C17H10FN3O2 in P-1, at 3 GPa by PET-OMat-S+D3(BJ) (machine-learned potential) => frequency of the lowest Γ-point optical mode (negative values denote imaginary frequencies) 42.35 cm-1
Fe9Al2Zn in P-3m1 by PET-OMat-S (machine-learned potential) => frequency of the lowest Γ-point optical mode (negative values denote imaginary frequencies) 120.6 cm-1
corundum-type gallium oxide by GGA-PBEsol => frequency of the lowest Γ-point optical mode (negative values denote imaginary frequencies) 150.7 cm-1, mean high-frequency relative permittivity 4.372, n_avg (long-wavelength limit, mean over directions) 2.091, birefringence (ne − no) -0.030 [measured: electronic permittivity = 3.69 (α, corundum); Ga2O3 (R-3c): refractive index = 2.01 (film, 269 nm, at 633 nm, spectroscopic ellipsometry)]
Ti4FePd3 in P4/mmm by EAM (force field) => frequency of the lowest Γ-point optical mode (negative values denote imaginary frequencies) 60.38 cm-1
CaAuZn2Ge in #107 by HSE06 => frequency of the lowest Γ-point optical mode (negative values denote imaginary frequencies) 72.41 cm-1
C18H8N4O2 in #14, at p = 4 GPa by MACE-MPA-0+D3(BJ) (machine-learned potential) => frequency of the lowest Γ-point optical mode (negative values denote imaginary frequencies) 42.50 cm-1
Y2InAlN4 in C2/m by PET-OMat-S+D3(BJ) (machine-learned potential) => frequency of the lowest Γ-point optical mode (negative values denote imaginary frequencies) 109.0 cm-1
Ta2Mn3Au in #194 by GGA-PBEsol => frequency of the lowest Γ-point optical mode (negative values denote imaginary frequencies) 56.04 cm-1
LaGa2 in #191 by GGA-PBEsol => frequency of the lowest Γ-point optical mode (negative values denote imaginary frequencies) 55.82 cm-1
Pd6CdSb in #123 by PET-OMAD-S (machine-learned potential) => frequency of the lowest Γ-point optical mode (negative values denote imaginary frequencies) 71.01 cm-1
Cd3Hg3Se5Te in #156 by GGA-PBEsol => frequency of the lowest Γ-point optical mode (negative values denote imaginary frequencies) 16.22 cm-1
Cs2PoI6 in #225 by N12 => frequency of the lowest Γ-point optical mode (negative values denote imaginary frequencies) 10.33 cm-1, mean high-frequency relative permittivity 4.526, n_avg (long-wavelength limit, mean over directions) 2.127, birefringence (ne − no) 0.000
Y2Pt3Pd3 in #47 by SevenNet-l3i5 (machine-learned potential) => frequency of the lowest Γ-point optical mode (negative values denote imaginary frequencies) 71.31 cm-1
CsCuC2 in #123 by GGA-PBEsol => frequency of the lowest Γ-point optical mode (negative values denote imaginary frequencies) 27.04 cm-1, strong optical absorption onset E_onset at 10 μm⁻¹ 2.226 eV, R at 589 nm 17.20 %, index of refraction at 589 nm 2.331, imaginary part of the refractive index at 589 nm 0.407, index of refraction at 193 nm 1.682
Pt6CdAl in #123 by GGA-PBEsol => frequency of the lowest Γ-point optical mode (negative values denote imaginary frequencies) 73.28 cm-1
Hf2CrIr in #123 by GGA-PBEsol => frequency of the lowest Γ-point optical mode (negative values denote imaginary frequencies) 97.08 cm-1